[OFR2] InIrRh₆ in No. 123: DOS near EF (about ±0.2 eV) = 0.904 states/eV per atom
[AM05] FeHfTa₄ in No. 12: DOS near EF (about ±0.2 eV) = 0.996 states/eV per atom, spin polarization P close to the Fermi level = -0.80 %, largest atomic spin magnetic moment = 0.487 Bohr magnetons
[BLYP] La2Ir4GePb3 in P-4m2: DOS near EF (about ±0.2 eV) = 0.583 states/eV per atom
[hybrid DFT (HSE06)] O₂P₂Te in No. 139: DOS near EF (about ±0.2 eV) = 0.169 states/eV per atom
[DFT (PBEsol)] SeTi in No. 62, -1.2% biaxial strain in the (001) plane: DOS near EF (about ±0.2 eV) = 0.534 states/eV per atom, ΔE vs. the undeformed cell = 2.957 meV per atom, average in-plane stress (tensile positive) = -2.222 GPa
[v2-sregTM] Co₅Ir₂Ni₃ in No. 156, on the lattice of Ru3Ir2Co5: DOS near EF (about ±0.2 eV) = 1.119 states/eV per atom, spin polarization P close to the Fermi level = -44.79 %, largest atomic spin magnetic moment = 1.854 Bohr magnetons
[hybrid DFT (HSE06)] NiAs-type NbS, at 2.5 GPa: DOS near EF (about ±0.2 eV) = 0.527 states/eV per atom, average electron speed at the Fermi level = 6.724 10⁵ m/s
[DFT (PBEsol)] CoIr in No. 141: DOS near EF (about ±0.2 eV) = 1.234 states/eV per atom, average electron speed at the Fermi level = 3.797 10⁵ m/s, spin polarization P close to the Fermi level = -18.50 %, largest atomic spin magnetic moment = 0.828 Bohr magnetons
[MS0] Au₂CuP in No. 123: DOS near EF (about ±0.2 eV) = 0.379 states/eV per atom
[hybrid DFT (HSE06)] Cu₂Ga₄VZr in No. 99: DOS near EF (about ±0.2 eV) = 0.389 states/eV per atom
[DFT (PBEsol)] CoGe₂Ni₂Ti in No. 99: DOS near EF (about ±0.2 eV) = 1.125 states/eV per atom, spin polarization P close to the Fermi level = -25.02 %, VRH shear modulus G = 44.34 GPa, Young's modulus E in the Hill approximation = 122.0 GPa, elastic stiffness constant C11 = 202.3 GPa, elastic stiffness constant C12 = 131.4 GPa
[DFT (PBEsol)] CNTiZr in No. 160, -0.8% uniaxial strain along [1-100]: DOS near EF (about ±0.2 eV) = 0.300 states/eV per atom, average electron speed at the Fermi level = 6.628 10⁵ m/s, ΔE vs. the undeformed cell = 0.932 meV per atom, uniaxial tensile stress (negative in compression) = -3.430 GPa
[r²SCAN-L] Ag₈Hf in No. 139: DOS near EF (about ±0.2 eV) = 0.565 states/eV per atom
[DFT (r2SCAN)] Cu₇Ti₃ in No. 12, on the lattice of Ti3Al7: DOS near EF (about ±0.2 eV) = 0.798 states/eV per atom, spin polarization P close to the Fermi level = 21.57 %, largest atomic spin magnetic moment = 0.795 Bohr magnetons
[DFT (r2SCAN)] Fe₃In₂ in No. 166: DOS near EF (about ±0.2 eV) = 0.782 states/eV per atom, spin polarization P close to the Fermi level = -56.16 %, largest atomic spin magnetic moment = 2.502 Bohr magnetons
[r²SCAN+rVV10] TiB in I41/amd: DOS near EF (about ±0.2 eV) = 0.470 states/eV per atom
[PBEsol+SOC] NOV₆ in No. 148: DOS near EF (about ±0.2 eV) = 0.861 states/eV per atom
[DFT-LDA] NiTa₃W₂ in No. 123, +6.75% shear strain between [001] and [100]: DOS near EF (about ±0.2 eV) = 0.922 states/eV per atom, ΔE vs. the undeformed cell = 17.53 meV per atom, stress in shear = 5.438 GPa
[mBEEF] CoCuTi in No. 129: DOS near EF (about ±0.2 eV) = 0.463 states/eV per atom, spin polarization P close to the Fermi level = -30.12 %, largest atomic spin magnetic moment = 1.300 Bohr magnetons
[BLYP] CuPdTa₄ in No. 123 (remark: doubtful): DOS near EF (about ±0.2 eV) = 0.994 states/eV per atom
[LDA+U] GeNa₂SnZn₂ in No. 187 (remark: doubtful): DOS near EF (about ±0.2 eV) = 0.343 states/eV per atom
[DFT-LDA] RhRu₅ in No. 65: DOS near EF (about ±0.2 eV) = 1.051 states/eV per atom
[DFT (PBEsol)] bcc Fe, +1% biaxial strain in the (110) plane: DOS near EF (about ±0.2 eV) = 0.955 states/eV per atom, average electron speed at the Fermi level = 4.110 10⁵ m/s, spin polarization P close to the Fermi level = 44.60 %, largest atomic spin magnetic moment = 2.097 Bohr magnetons, magnetocrystalline anisotropy energy (positive for an easy axis) = -0.007 meV per atom, E_MCA/V (easy axis positive) = -0.109 MJ/m³; vs experiment: unstrained Fe (Im-3m): ordered moment = 2.2 μB (for Fe, neutron scattering); unstrained Fe (bcc, Im-3m): magnetic anisotropy constant = 0.046 MJ/m³
[DFT (r2SCAN)] RbCd4Bi3 in P4/mmm (remark: doubtful): DOS near EF (about ±0.2 eV) = 0.116 states/eV per atom